Simulation summary

trigonal Ge2Sc2Te5 (P-3m1, #164), under biaxial strain of +2% in the (0001) plane, other dimensions fixed / rev-vdW-DF2 / mean distance to the nearest neighbour 2.942 Å / shortest distance from Ge to its first shell of neighbours 2.992 Å / longest distance from Ge to its first shell of neighbours 3.024 Å
hexagonal hafnium carbide (P63mc, #186) / HSE06@PBE / computed smallest direct gap 1.599 eV
orthorhombic C2MoW (Pmm2, #25), -0.8% [010] uniaxial strain / SevenNet-0 (machine-learned potential) / volume 10.5 Å³ per atom
GaAl4Sb5 (Imm2), +1.5% biaxial strain in the (100) plane / HSE06@PBE (remark: doubtful: the k-mesh, or the interpolation on it, may be too coarse) / computed smallest direct gap 1.553 eV [experiment: Al0.8Ga0.2Sb (alloy, F-43m): band gap = 1.49 eV (300 K, cast ingot, p-type 8.6e17 to 2.8e18 cm-3, optical)]
trigonal NbS4Sn (P-3m1, #164) / r2SCAN+rVV10 / energy of formation -0.89 eV per atom
trigonal Al2AsB2N3 (P3m1, #156) / LDA / density of states within about 0.2 eV of the Fermi level 0.076 states/eV per atom
tantalum ditelluride, sheet / r2SCAN (remark: without LO-TO splitting) / top optical phonon 217 cm⁻¹
NiFe (Pm-3m) / EAM (force field) / volume 10.8 Å³ per atom [experiment: NiFe (P4/mmm): volume = 11.49 Å³/atom (diffraction)]
orthorhombic Al3B5N8 (Imm2, #44), under 3 GPa / rev-vdW-DF2 / volume 9.5 Å³ per atom
1T-hafnium disulfide / PBE+D3(BJ) / lowest optical phonon at the zone centre (negative if imaginary) 152.5 cm⁻¹
L12 Au3Ni / PBE / mean Fermi velocity 4.368 10⁵ m/s
Hf3Ti3C4 (P3m1) / r2SCAN / lattice constant a 3.187 Å / lattice constant c 15.76 Å / density 8.714 g/cm³ / mean distance to the nearest neighbour 2.163 Å / shortest distance from Hf to its first shell of neighbours 2.190 Å / longest distance from Hf to its first shell of neighbours 2.326 Å
orthorhombic Co7Fe (Fmmm, #69), (010) biaxial strain, ε = -3% / EAM (force field) / volume 11.0 Å³ per atom
rhombohedral MgP2Rh (R3m, #160) / SevenNet-l3i5 (machine-learned potential) / energy of formation -0.18 eV per atom
tetragonal Ru2TaTi (P4/mmm, #123) / PBEsol / volume 14.8 Å³ per atom
hexagonal Pb2W (P6222, #180) / PBE / bulk modulus 92 GPa
hexagonal close-packed tantalum / PET-OMat-S (machine-learned potential) / lowest optical phonon at the zone centre (negative if imaginary) -68.71 cm⁻¹
cubic Au4EuSb12 (Im-3, #204) / PBE+U / computed gap between filled and empty bands at the mesh's k-points, which can be wider than the band gap (0 if under 0.1 eV) 0.00 eV
NaScO2 (I41/amd), at 1.5 GPa / PBEsol / computed band gap 3.47 eV
orthorhombic AlIn2P2Sb (Imm2, #44), constrained to the In2AlAs2Sb lattice / r2SCAN / mean distance to the nearest neighbour 2.597 Å / mean distance from the P site to its 4 nearest neighbours 2.601 Å
Ti2CoAl (P4/mmm) / EAM (force field) (remark: doubtful: it relaxed to a cell whose proportions differ from the given one's by over 8%) / elastic constant C44 66.35 GPa / Poisson's ratio (Hill average) 0.345 / longitudinal speed of sound in a polycrystal 6.077 km/s / transverse speed of sound in a polycrystal 2.953 km/s / elastic Debye temperature 394.5 K
trigonal SSeW (P3m1, #156) / optB88-vdW / computed band gap 0.66 eV [experiment: SSeW (P3m1): optical gap = 1.9 eV (film, 1 layer, 0 K, photoluminescence)]
trigonal cadmium metaarsenate (P-31m, #162) / PBEsol / volume 11.2 Å³ per atom [experiment: volume = 10.91 Å³/atom (293 K, diffraction)]
Sn2SSe3 (P-3m1), +2% uniaxial strain along [1-100], other dimensions held / PBE+D3(BJ) / computed band gap 0.46 eV